formula, symmetry, system, method, remark, result, lab value
Cu2In2SiS6, "Cc, no. 9", "neutral Cu monovacancy (VCu) (site 1 of 2), 44-atom cell", HSE06 hybrid DFT, -, calculated largest spacing between adjacent energy levels near the Fermi level 1.448 eV; calculated E_LUMO − E_HOMO 0.000 eV; largest local magnetic moment (spin contribution) 0.255 μ_B, -
WMoS3Se, "P-3m1, no. 164", "P dopant on a S site (PS) (site 2 of 3), 1 in 18", r2SCAN+D3(BJ), doubtful, calculated largest spacing between adjacent energy levels near the Fermi level 0.352 eV, -
CaSnO3, "R-3, no. 148", "Ti dopant on a Sn site (TiSn), 1 in 8", r2SCAN0, -, calculated largest spacing between adjacent energy levels near the Fermi level 6.192 eV; calculated E_LUMO − E_HOMO 6.192 eV, "undoped CaSnO3 (R-3): band gap 4.4 eV (powder, optical absorption)"
Ge4SSe3, "Pc, no. 7", "neutral Ge monovacancy (VGe) (site 2 of 4), 32-atom cell", HSE06 hybrid DFT, -, calculated largest spacing between adjacent energy levels near the Fermi level 0.910 eV; calculated E_LUMO − E_HOMO 0.568 eV, "GeS0.25Se0.75 (alloy, Pnma): band gap 1.27 eV (nanostructure, diffuse reflectance)"
RbNbCl6, "R-3m, no. 166", -, revPBE0+SOC, doubtful: it relaxed to a cell whose proportions differ from the given one's by over 8%, calculated largest spacing between adjacent energy levels near the Fermi level 4.155 eV; calculated E_LUMO − E_HOMO 4.155 eV; C11 1.12 GPa; C12 0.72 GPa; C13 2.56 GPa; C33 16.33 GPa, -
Hg3S2Se, Cm, "neutral Se vacancy, 36-atom cell", HSE06 hybrid DFT, -, calculated largest spacing between adjacent energy levels near the Fermi level 1.116 eV; calculated E_LUMO − E_HOMO 1.116 eV, -
chalcopyrite AgGaS2, "I-42d, no. 122", "Al dopant on an Ag site (AlAg), 1 in 8", HSE06 hybrid DFT, -, calculated largest spacing between adjacent energy levels near the Fermi level 1.679 eV; calculated E_LUMO − E_HOMO 0.000 eV, undoped AgGaS2 (I-42d): band gap 2.75 eV (298 K)
WSeTe, Pmmn, "P substituting for Se, 1 in 8", SCAN+rVV10, -, calculated largest spacing between adjacent energy levels near the Fermi level 0.507 eV; calculated E_LUMO − E_HOMO 0.000 eV, -
VPtSe4, -, sheet, GAM, -, calculated largest spacing between adjacent energy levels near the Fermi level 0.269 eV; calculated E_LUMO − E_HOMO 0.269 eV, -
BaCoSe2O8, "R-3, no. 148", "S dopant on an O site (SO) (4-fold site), 1 in 24", HSE06 hybrid DFT, -, calculated largest spacing between adjacent energy levels near the Fermi level 4.266 eV; calculated E_LUMO − E_HOMO 4.266 eV; net spin magnetic moment per cell 9 μ_B; largest local magnetic moment (spin contribution) 2.729 μ_B, -
InAlSe3, -, sheet, HSE06 hybrid DFT, -, calculated largest spacing between adjacent energy levels near the Fermi level 1.900 eV; calculated E_LUMO − E_HOMO 1.900 eV, -
Cd3HgSe4, "Pm, no. 6", "neutral Hg monovacancy (VHg), 32-atom cell", DD-RSH-CAM, doubtful, calculated largest spacing between adjacent energy levels near the Fermi level 1.022 eV; net spin magnetic moment per cell 2 μ_B; largest local magnetic moment (spin contribution) 0.253 μ_B, -
AgAlSe2, P-4m2, -, DD-r2SCANH, -, calculated largest spacing between adjacent energy levels near the Fermi level 2.266 eV; calculated E_LUMO − E_HOMO 2.266 eV, "AgAlSe2 (chalcopyrite, I-42d): band gap 2.55 eV"
GaAlO3, Cm, -, HSE06 hybrid DFT, -, calculated largest spacing between adjacent energy levels near the Fermi level 4.805 eV; calculated E_LUMO − E_HOMO 4.805 eV, "GaAlO3 (alloy, R-3c): band gap 6.45 eV (film, XPS energy-loss onset)"
SrVZnF6, "P312, no. 149", "neutral F monovacancy (v_F), 27-atom cell", HSE06 hybrid DFT, -, calculated largest spacing between adjacent energy levels near the Fermi level 2.920 eV; net spin magnetic moment per cell 8 μ_B; largest local magnetic moment (spin contribution) 2.298 μ_B, -
AlAs, -, "Ir dopant on an Al site (IrAl), 1 in 27", AM05, doubtful, calculated largest spacing between adjacent energy levels near the Fermi level 0.338 eV, "undoped AlAs (cubic, F-43m): band gap 2.16 eV (indirect)"
Cs8SeCl5Br2, C2/m, close pair, HSE12s, -, calculated largest spacing between adjacent energy levels near the Fermi level 2.391 eV; calculated E_LUMO − E_HOMO 1.403 eV; net spin magnetic moment per cell 2 μ_B; largest local magnetic moment (spin contribution) 0.880 μ_B, -
SrCrF4, I4/mcm, -, DD-r2SCANH, -, calculated largest spacing between adjacent energy levels near the Fermi level 7.070 eV; calculated E_LUMO − E_HOMO 7.070 eV; largest local magnetic moment (spin contribution) 3.335 μ_B, -
Ga3AlSeTe5, "Cm, no. 8", -, r2SCAN meta-GGA, -, calculated largest spacing between adjacent energy levels near the Fermi level 0.828 eV; calculated E_LUMO − E_HOMO 0.828 eV, -
γ-Si3N4, -, -, HSE06 hybrid DFT, -, calculated largest spacing between adjacent energy levels near the Fermi level 4.816 eV; calculated E_LUMO − E_HOMO 4.816 eV, "band gap 4.8 eV (cubic spinel, powder, soft X-ray absorption and emission spectroscopy)"
MgIn2SnO6, R3, -, DFT (PBEsol), -, calculated largest spacing between adjacent energy levels near the Fermi level 1.766 eV; calculated E_LUMO − E_HOMO 1.766 eV, -
LiNbO3-type ZnSnO3, -, "Nb dopant on a Sn site (NbSn), 12.5% Nb", optB88-vdW, -, calculated largest spacing between adjacent energy levels near the Fermi level 1.648 eV; calculated E_LUMO − E_HOMO 0.000 eV, undoped ZnSnO3 (R3c): band gap 3.4 eV
Sr4GeTeI2, P2/m, -, HISS, -, calculated largest spacing between adjacent energy levels near the Fermi level 0.745 eV; calculated E_LUMO − E_HOMO 0.745 eV, -
Bi2SiO5, Cmc21, "Se substituting for O (1-fold site), 1 in 20", optB86b-vdW, -, calculated largest spacing between adjacent energy levels near the Fermi level 2.362 eV; calculated E_LUMO − E_HOMO 2.362 eV, -